With N12, we obtain for ZrNbZn (I4mm) a volume of 17.9 Å³/atom.

With r2SCAN-L, we obtain for PdSbAs (Pmn2_1) ((001) biaxial strain, ε = -0.8%) a volume of 21.5 Å³/atom.

With SevenNet-0 (machine-learned potential), we obtain for CsLi2RhCl6 (R-3) (pressure: 6 GPa) a volume of 21.9 Å³/atom.

With PET-OMAD-S (machine-learned potential), we obtain for Cu2HgTiTe4 (I-42m) a volume of 28.3 Å³/atom.

Calculations on half-Heusler VCoSn (F-43m) with HSE06 hybrid DFT yield a volume of 15.6 Å³/atom.

Calculations on TiRu (P4/mmm) with optB88-vdW yield a volume of 14.5 Å³/atom. As measured, TiRu (Pm-3m) has a volume of 14.42 Å³/atom (diffraction).

With GGA-PBEsol, we obtain for MoGeSi (I4mm) a volume of 14.0 Å³/atom.

Calculations on Ca2NH (P-3m1) with r2SCAN+D3(BJ) yield a volume of 16.0 Å³/atom. When Ca2NH (Fd-3m) is measured, the volume is 16.28 Å³/atom (293 K, diffraction).

Calculations on W3TaSi2C6 (P3m1) with HSE06 hybrid DFT yield a volume of 12.1 Å³/atom.

With MACE-MPA-0 (machine-learned potential), we obtain for Ba3Tl2O6 (I4/mmm) a volume of 19.2 Å³/atom.

Calculations on MgTiO3 (Cmc2_1) with MACE-MPA-0 (machine-learned potential) yield a volume of 10.7 Å³/atom. Experiment gives MgTiO3 (R-3) a volume of 10.26 Å³/atom (diffraction).

Calculations on LaYCu2 (Amm2) with SevenNet-0 (machine-learned potential) yield a volume of 23.2 Å³/atom.

With vdW-DF-C09, we obtain for SrZn2 (I4_1/amd) a volume of 24.0 Å³/atom. As measured, SrZn2 (Imma) has a volume of 24.28 Å³/atom (diffraction).

Calculations on HfW2S6 (P-31m) with HSE06+D3(BJ) yield a volume of 17.6 Å³/atom.

With GGA-PBEsol, we obtain for In5N4As (Imm2) a volume of 17.4 Å³/atom.

Calculations on ordered ScTe0.5Se0.5 (P-6m2) (under uniaxial strain of +4.5% in the [0001] direction) with PET-OMAD-S (machine-learned potential) yield a volume of 22.2 Å³/atom.

Calculations on AuAsO2 (P2_1/m) ((001) biaxial strain, ε = -0.8%) with GGA-PBEsol yield a volume of 14.4 Å³/atom.

Calculations on LaYInAl (F-43m) with GGA-PBEsol yield a volume of 26.1 Å³/atom.

With SCAN+rVV10, we obtain for ordered Mg0.25Cd0.75S (P3m1) (under uniaxial strain of +3% in the [0001] direction) a volume of 24.6 Å³/atom.

With MACE-MPA-0 (machine-learned potential), we obtain for ZrFe4Au (F-43m) ((001) biaxial strain, ε = -1%) a volume of 14.1 Å³/atom.

Calculations on ZrTa2N (P4/nmm) with GGA-PBEsol yield a volume of 15.1 Å³/atom.

Calculations on Sn3GeO8 (R-3) with r2SCAN meta-GGA yield a volume of 10.4 Å³/atom.

With BLYP, we obtain for RhAg4 (I4/m) (under uniaxial strain of +2.4% in the [001] direction) a volume of 18.4 Å³/atom.

With HISS+SOC, we obtain for Sc2IrAg (P4/mmm) a volume of 17.9 Å³/atom.

Calculations on B20 NiSi (P213) (-3% biaxial strain in the (001) plane) with HSEsol yield a volume of 10.7 Å³/atom. In experiments on unstrained NiSi (Pnma), the volume is 12.09 Å³/atom (diffraction).

With r2SCAN+rVV10, we obtain for ordered Sc0.875In0.125N (Cmmm) a volume of 11.5 Å³/atom.

With HSE06 hybrid DFT, we obtain for Mg4RhCu (P4/mmm) a volume of 17.3 Å³/atom.

Calculations on BaTeSe2 (P4mm) ((001) biaxial strain, ε = +1%) with WC yield a volume of 31.3 Å³/atom.

Calculations on Nb2GaC MAX phase (P6_3/mmc) ((11-20) biaxial strain, ε = -1.2%) with PET-MAD-S 1.6 (machine-learned potential) yield a volume of 14.3 Å³/atom.

Calculations on Ti2PtPdGa2 (P-6m2) with vdW-DF3-opt1 yield a volume of 14.9 Å³/atom.

Calculations on MgGeP2 (P-4m2) with r2SCAN meta-GGA yield a volume of 21.9 Å³/atom.

With SevenNet-l3i5 (machine-learned potential), we obtain for NiAl2 (P-3m1) a volume of 14.1 Å³/atom.